Calculated properties

## TaMo2ReS8 (P3m1)
PBE+D3(BJ) results
mean atomic volume: 18 Å³/atom

## ordered Mg0.5Zn0.5O (R-3m), [0001] axis strained uniaxially by -0.75%
PBEsol results
mean atomic volume: 10 Å³/atom

## In2ZnF4 (I4/mmm)
PBEsol results
mean atomic volume: 16 Å³/atom

## ordered Rb0.5Li0.5F (C2/c), [100] axis strained uniaxially by +2.4%
MACE-MPA-0 (machine-learned potential) results
mean atomic volume: 17 Å³/atom
experiment: unstrained Rb0.5Li0.5F (C2/c): volume 15.92 Å³/atom (diffraction)